formula  symmetry  system  functional  remark  result  observed
ordered LaCuGe<sub>0.5</sub>Sn<sub>0.5</sub>  No. 187  -  DFT (PBEsol)  -  formation energy -0.62 eV/atom  -
SrCaBiBr  R3m  -  PET-MAD-S 1.6+D3(BJ) (machine-learned potential)  without LO-TO splitting  highest optical phonon frequency at Γ 182 cm-1  -
NaLi<sub>2</sub>WO<sub>3</sub>F<sub>3</sub>  No. 146  -  DFT (PBEsol)  -  computed energy gap 4.69 eV  -
TaW2  Cmcm  -  DFT (r2SCAN)  without LO-TO splitting  highest optical phonon frequency at Γ 213 cm-1  -
NbPd<sub>2</sub>  No. 71  -  optB88-vdW  -  cell volume per atom 15.9 A^3/atom  -
Pb2TeBr2  R-3m  -  hybrid DFT (HSE06)  -  computed energy gap 2.28 eV  -
CaPtN  No. 123  -  optB88-vdW  -  compression modulus 113 GPa  -
Be<sub>3</sub>ZnSe<sub>4</sub>  No. 38  -  DFT (PBEsol)  without LO-TO splitting  highest optical phonon frequency at Γ 559 cm-1  -
gold  -  +1% uniaxial strain along [110]  hybrid DFT (HSE06)  -  computed energy gap 0.00 eV  unstrained Au (Fm-3m): band gap 0 eV (a metal, no gap)
ordered Cs<sub>0.5</sub>Rb<sub>0.5</sub>KZnO<sub>2</sub>  No. 38  -  r2SCAN+D3(BJ)  -  electron effective mass 0.60 m₀  -
Mo2C  P-3m1  -  LAK  doubtful: it includes the strain energy of another functional's geometry  formation energy -0.06 eV/atom  Mo2C (phase not stated): formation enthalpy -45.56 kJ/mol (298 K)
CaZnIn  I4/mmm  -  PET-OMat-S (machine-learned potential)  -  cell volume per atom 25.9 A^3/atom  -
Pb<sub>3</sub>SnSe<sub>2</sub>S<sub>2</sub>  No. 12  -  PET-OMat-S (machine-learned potential)  -  cell volume per atom 28.0 A^3/atom  -
In<sub>2</sub>Ga<sub>4</sub>AlN<sub>7</sub>  No. 44  -  DFT (r2SCAN)  doubtful  one-third of the trace of the high-frequency dielectric tensor 6.051; mean long-wavelength refractive index 2.460  -
Li2ZnThTe4  P2/m  -  DFT (PBEsol)  doubtful  one-third of the trace of the high-frequency dielectric tensor 11.34; mean long-wavelength refractive index 3.367  -
Sr₃AsBr₃  Pm3̄m  -  DFT (PBEsol)  -  stiffness matrix element C44 13.33 GPa; Hill-averaged Poisson ratio 0.244; v<sub>L</sub> (polycrystal) 3.830 km/s; polycrystalline transverse sound velocity 2.230 km/s; elastic-constant Debye temperature T<sub>D</sub> 227.8 K  -